[r2SCAN] tetragonal BCu₂GaS₄ (I4̄): mean atomic volume = 16.2 Å³ per atom
[r2SCAN] orthorhombic AsCuF₇ (Imma): mean atomic volume = 14.0 Å³ per atom
[r2SCAN] Li4NH (I41/a): mean atomic volume = 9.6 Å³ per atom [observed: volume = 9.79 Å³/atom (293 K, diffraction)]
[r2SCAN] monoclinic Ba₂O₅S (C2/m): mean atomic volume = 17.7 Å³ per atom
[r2SCAN+rVV10] tetragonal AgGaSe₂ (P4̄m2): mean atomic volume = 24.4 Å³ per atom [observed: AgGaSe2 (I-42d): volume = 24.26 Å³/atom (diffraction)]
[r2SCAN] cubic Pt₃Pu (Pm3̄m): mean atomic volume = 17.7 Å³ per atom [observed: volume = 17.32 Å³/atom (diffraction)]
[r2SCAN+U] monoclinic CrGaO₃ (C2/c): mean atomic volume = 10.5 Å³ per atom
[r2SCAN] Pb5Zr3Ti2O15 (Cmm2): mean atomic volume = 13.9 Å³ per atom
[r2SCAN] Li2MgBr4 (Cmmm): mean atomic volume = 23.7 Å³ per atom
[r2SCAN] monoclinic Ba₂O₆SrW (C2/m): mean atomic volume = 15.8 Å³ per atom
[r2SCAN] Hf2TlC (P63/mmc): mean atomic volume = 17.8 Å³ per atom
[r2SCAN+U] MnPtAsO6 (C2/c): mean atomic volume = 10.3 Å³ per atom